crystal  symmetry  functional  remark  result  lab value
Cd2RuF8  C2/m  HSE06 hybrid DFT  -  theoretical least direct gap 2.59 eV  -
lithium metahafnate  C2/c  HSE06 hybrid DFT  -  theoretical least direct gap 6.10 eV; theoretical band gap with spin-orbit coupling 5.99 eV; theoretical least direct gap with spin-orbit coupling 6.10 eV  -
CsAsP2Se7  C2  HSE06 hybrid DFT  -  theoretical least direct gap 2.30 eV; theoretical band gap with spin-orbit coupling 1.96 eV  -
Mn2CrNpO8  Cmm2  HSE06 hybrid DFT  -  theoretical least direct gap 2.00 eV  -
K3CeTm3S8  R-3m  HSE06 hybrid DFT  4f levels left out  theoretical least direct gap 2.58 eV  -
honeycomb layered Na3Co2SbO6  -  HSE06 hybrid DFT  -  theoretical least direct gap 3.19 eV; theoretical band gap with spin-orbit coupling 2.99 eV  -
Tl2CuBr4  P4/mmm  r2SCAN+U+rVV10  -  theoretical least direct gap 0.86 eV; theoretical band gap with spin-orbit coupling 0.75 eV  -
Na5AgP2  P6_3/mmc  r2SCAN meta-GGA  -  theoretical least direct gap 1.05 eV  -
NaEuCu2F8  I422  r2SCAN+U  -  theoretical least direct gap 1.01 eV  -
Ta12MoO33  C2  HSE06 hybrid DFT  -  theoretical least direct gap 4.11 eV; theoretical band gap with spin-orbit coupling 3.72 eV; theoretical least direct gap with spin-orbit coupling 4.10 eV  -
KLiPuSe3  Cmcm  HSE06 hybrid DFT  -  theoretical least direct gap 1.30 eV  -
Hg2Cd3SeS4  I-4m2  GW (G0W0@r2SCAN)  -  theoretical least direct gap 1.08 eV; quasiparticle weight at valence top 0.72; quasiparticle weight at conduction bottom 0.76; theoretical band gap with spin-orbit coupling 1.04 eV; theoretical least direct gap with spin-orbit coupling 1.04 eV  -
V2O5  Pbam  HSE06 hybrid DFT  -  theoretical least direct gap 2.71 eV; theoretical band gap with spin-orbit coupling 2.64 eV  V2O5 (Pmmn): smallest direct gap = 2.3 eV (powder, diffuse reflectance), band gap = 2.06 eV (powder, diffuse reflectance)
C34H28CoN4O10  P-1  HSE06 hybrid DFT  -  theoretical least direct gap 2.23 eV  -
NaYHgCl6  P-31c  r2SCAN+rVV10  -  theoretical least direct gap 3.43 eV; theoretical band gap with spin-orbit coupling 3.39 eV  -
celsian (barium aluminum silicate)  -  HSE06 hybrid DFT  -  theoretical least direct gap 6.67 eV; theoretical band gap with spin-orbit coupling 6.65 eV  -